Computed values

CuIn3Se5(110) (space group P1) was studied in r2SCAN+rVV10, where its γ_surf equals 0.57 J/m². Within r2SCAN+D4, Hg9Al2Ge4F24 (space group P-1) is found to have a formation energy per atom of -2.28 eV per atom. CaCu4Cd2(112) (space group I4/mmm) was studied in DFT-r2SCAN, where its vacuum work function equals 3.83 eV. TiRe2O6 (space group P-31m) was studied in DFT-r2SCAN, where its formation energy per atom equals -2.16 eV per atom. Within DFT-r2SCAN, Li3Ge (space group P63/mcm) is found to have a lowest plasma energy ħω_p over all polarisations of 1.92 eV, a principal plasma energy ratio ħω_p,mid/ħω_p,max of 0.25, a flat-surface solar absorptance of 35 %, a daylight transmittance at a film thickness of 10 nm of 31 %, a −Re(ε)/Im(ε) at a wavelength of 532 nm of 0.84 and a R(532 nm) of 70 %. Within G₀W₀@r2SCAN, with spin-orbit coupling where it matters, at 300 K, NbS3-I is found to have a G0W0 electron density-of-states effective mass of 1.22 m0. Within DFT-r2SCAN, LuYGaSbO7 (space group Imma) is found to have a modulus of elasticity in shear of 107 GPa and a Young's modulus of elasticity of 271 GPa. Within DFT-r2SCAN, ScTeS (space group Immm) is found to have a theoretical energy gap of 0.00 eV. Within DFT-r2SCAN, Be2GaF7 (space group R-3) is found to have an ε∞ (r2SCAN) of 1.81. Measurements on ZnCN2 (I-42d) find a band gap of 4.32 eV (indirect gap). ZnCN2 (space group I-42d) was studied in DD-RSH-CAM with spin-orbit coupling, where its theoretical energy gap equals 6.28 eV. HoScPd(013) (space group Pnma) was studied in DFT-r2SCAN, where its γ_surf equals 1.38 J/m². Within G₀W₀@r2SCAN, AgNbN2 (space group R-3m) is found to have a hot-electron lifetime 15 eV above the conduction band edge (G0W0) of 0.58 fs. Within r2SCAN with the gap of HSE06, with independent particles, LiAlP2S6 (space group P-31c) is found to have a largest principal refractive index in the long-wavelength limit of 2.55 and an effective single-oscillator energy of 6.6 eV. Within DFT-r2SCAN, Pb3Ce4Zr3O20(101) (space group Pmm2) is found to have a γ_surf of 0.90 J/m². Experimentally, TiO2 (I41/amd) has a density of 3.894 g/cm³ (anatase, 298 K, X-ray density from lattice parameters) and a cohesive energy of 6.5625 eV per atom (anatase, 0 K). anatase TiO2 (space group I4_1/amd) was studied in DFT-r2SCAN, where its mass per unit volume equals 3.88 g/cm3, its energy relative to the most stable decomposition products equals -151 meV/atom and its E_coh equals 6.78 eV per atom. TlGaO2 (space group I-42d) was studied in r2SCAN+rVV10, where its total magnetic moment per atom equals 0.00 μB/atom. Within Boltzmann equation in r2SCAN+rVV10, ZnSb2 (space group Pna21) is found to have a Wigner coherence term as a fraction of the total lattice thermal conductivity at 300 K (r2SCAN, Boltzmann transport) of 0.81 %, a lattice thermal conductivity anisotropy ratio κ_max/κ_min at 300 K (BTE, r2SCAN) of 1.27, a minimum over directions of the lattice thermal conductivity κl at 300 K from r2SCAN Boltzmann transport of 6.02 W/mK, an average relative linewidth ⟨Γ/ω⟩ at 300 K from the r2SCAN phonon Boltzmann equation of 0.86 % and an average lattice thermal conductivity at 300 K from the Boltzmann transport equation with r2SCAN of 6.89 W/mK. MgGa2Te4 (space group I-4) was studied in r2SCAN+rVV10, where its theoretical direct band gap equals 2.08 eV. Zn4Ga5Al3O16 (space group R3m) was studied in DFT-r2SCAN, where its total magnetic moment per atom equals 0.00 μB/atom. Within DFT-r2SCAN, LiInS2 (space group Fd-3m) is found to have a formation energy per atom of -1.09 eV per atom. Within r2SCAN+rVV10, Ag2CuAsSe2S2 (space group Pmn2_1) is found to have a theoretical energy gap of 0.23 eV. Cs7LiPb8 (space group Pa-3) (temperature: 300) was studied in r2SCAN+rVV10, where its c-axis κ_lat at 300 K from first-principles Boltzmann transport (r²SCAN) equals 0.12 W/mK. In experiments on ZnSiO3 (amorphous), the refractive index is 1.65 (at 589 nm). ZnSiO3 (space group Pnma) was studied in r2SCAN, of the electrons alone, at long wavelengths, where its optical anisotropy Δn equals 0.007 and its refraction index equals 1.939. YAlB4 (space group Pbam) was studied in r2SCAN+rVV10, where its total magnetic moment per atom equals 0.00 μB/atom. The (110) surface of RhCuAl2 (space group Fm-3m) was studied in DFT-r2SCAN, where its vacuum work function equals 4.81 eV. When MgO2 (Pa-3) is measured, the density is 3.3 g/cm³. When MgO2 (Pa-3) is measured, the optical gap is 4.41 eV (nanostructure, UV-Vis absorption). cubic MgO2 was studied in DFT-HSE06, where its theoretical direct band gap equals 6.69 eV, its mass per unit volume equals 3.31 g/cm3 and its energy relative to the most stable decomposition products equals 143 meV/atom. ReRuAl(210) (space group P4mm) was studied in DFT-PBEsol, where its γ_surf equals 3.08 J/m². HfSnSe4 (space group P4_122) was studied in DFT-r2SCAN, where its volume equals 26.9 Å³ per atom. Fe3O5 (space group Cmcm) was studied in DFT-r2SCAN, where its total magnetic moment per atom equals 0.00 μB/atom. Within DFT-HSE06, Ba3Sr2Ge2N6 (space group C2/c) is found to have a formation energy per atom of -0.62 eV per atom. The (21-30) surface of NiAs-type TiSe (space group P63/mmc) was studied in r2SCAN+D4, where its γ_surf equals 1.11 J/m². Within r2SCAN+rVV10, MgZr2N3 (space group P-3m1) is found to have a K0 of 213 GPa.